{"compound": "ZnCoRhMn", "space_group": "F-43m, cubic", "method": "LDA", "net spin moment [Bohr magnetons per atom]": 0.81}
{"compound": "AlGaZn3N4", "space_group": "Cc, monoclinic", "system": "neutral point defect Zn_Ga, pure-element reservoirs, 36-atom supercell", "method": "LDA", "remark": "doubtful: it includes the strain energy of another functional's geometry", "energy of formation [eV]": 1.97}
{"compound": "SnPbRb2GeSe4", "space_group": "Cm, monoclinic", "method": "HSE06", "energy relative to the composition-weighted average of Rb2PbSn2Se4 and Rb2PbGe2Se4 in their C2/m forms [meV/atom]": -3.156}
{"compound": "HgCd2Mg2S5(010)", "space_group": "Cm, monoclinic", "system": "4.1 Å slab", "method": "rSCAN", "theoretical smallest direct gap [eV]": 2.778}
{"compound": "Bi2Cs3Cl9(0001)", "space_group": "P321, trigonal", "system": "9.4 Å slab", "method": "N12-SX", "theoretical smallest direct gap [eV]": 4.232, "experimental value": "bulk Bi2Cs3Cl9 (Pnma): smallest direct gap 4.42 eV (295 K, continuum onset)"}
{"compound": "A-type La2O3(10-11)", "system": "8.9 Å slab", "method": "r2SCAN+D3(BJ)-ATM+SOC", "ionization potential [eV]": 2.42}
{"compound": "Cu3Ni2Pt", "space_group": "P-6m2, hexagonal", "method": "PBEsol+DMFT", "theoretical band gap Eg [eV]": 0.00}
{"compound": "ε-Ti2N(101)", "space_group": "P42/mnm, tetragonal", "system": "7.7 Å slab", "method": "N12", "near-Fermi-level density of states (DOS, window half-width ≈ 0.2 eV) [states/eV per atom]": 1.168}
{"compound": "Ni2Fe3(100)", "space_group": "Pmna, orthorhombic", "system": "4.0 Å slab", "method": "MEAM (force field)", "specific surface energy [J m⁻²]": 2.03}
{"compound": "SnAgAu6", "space_group": "P-6m2, hexagonal", "system": "neutral point defect H_i, pure-element reservoirs, 24-atom supercell", "method": "PBEsol", "energy of formation [eV]": 0.75}
{"compound": "MgTi3O6", "space_group": "R-3", "system": "(11-20) surface, 7.7 Å film", "method": "HSE06", "ionization potential [eV]": 4.64}
{"compound": "MgSeO4(100)", "space_group": "I-4, tetragonal", "system": "13.5 Å slab", "method": "HSE06", "theoretical smallest direct gap [eV]": 5.347}
{"compound": "AgMgCl3(11-20)", "space_group": "R-3, rhombohedral", "system": "6.5 Å slab", "method": "HISS", "ionization potential [eV]": 8.54}
{"compound": "In3FeSc3Ge2(10-10)", "space_group": "P-62m, hexagonal", "system": "6.1 Å slab", "method": "PBEsol+DMFT", "largest paramagnetic-state d-shell local moment at long times [Bohr magnetons]": 1.659, "largest equal-time local magnetic moment of any d shell [Bohr magnetons]": 2.186, "quasi-particle mass in units of the bare band mass": 2.923}
{"compound": "SnHfSe2Te2", "space_group": "P3m1, trigonal", "system": "point defect Cl_Te (next to 3 Sn), 1 of 8 replaced", "method": "SevenNet-0 (machine-learned potential)", "remark": "doubtful: it includes the strain energy of another functional's geometry", "substitution energy [eV]": -1.32}
{"compound": "TlCs2Cl5(100)", "space_group": "I4mm, tetragonal", "system": "15.4 Å slab", "method": "HSE06", "specific surface energy [J m⁻²]": 0.08}
{"compound": "Be2CaP2", "space_group": "P-3m1, trigonal", "method": "PBEsol", "E_form [eV per atom]": -0.77}
{"compound": "Al2CoIr(110)", "space_group": "P4/mmm, tetragonal", "system": "6.2 Å slab", "method": "r²SCAN", "specific surface energy [J m⁻²]": 2.29}
{"compound": "HfRh3Ge2", "space_group": "P63/mmc", "system": "(10-10) surface, 11.0 Å film", "method": "PET-MAD-S 1.6 (machine-learned potential)", "specific surface energy [J m⁻²]": 1.93}
{"compound": "AlGa2AgLa", "space_group": "I-4m2, tetragonal", "method": "r²SCAN", "E_form [eV per atom]": -0.58}
{"compound": "Sr2Pd4Zn3Al", "space_group": "P-4m2", "system": "Tl substituting for Al, 1 in 4", "method": "PBEsol", "near-Fermi-level density of states (DOS, window half-width ≈ 0.4 eV) [states/eV per atom]": 0.400}
{"compound": "NiPt2Ti2ZrGe3", "space_group": "Cm, monoclinic", "method": "PBEsol", "theoretical band gap Eg [eV]": 0.72}
{"compound": "La2CoCrO6", "space_group": "R-3", "system": "neutral Cr vacancy, 40-atom cell", "method": "HSE06", "theoretical width of the largest electronic gap close to EF [eV]": 1.424, "theoretical ε(lowest unoccupied) − ε(highest occupied) [eV]": 1.424, "total spin moment ms of the cell [Bohr magnetons]": 6, "maximum spin magnetic moment on a single atom [Bohr magnetons]": 1.840}
{"compound": "Tl3Yb", "system": "slab model of the (111) surface, approx. thickness 8 Å, Pb instead of the outermost Tl", "method": "HSEsol", "remark": "doubtful", "work function [eV]": 3.85}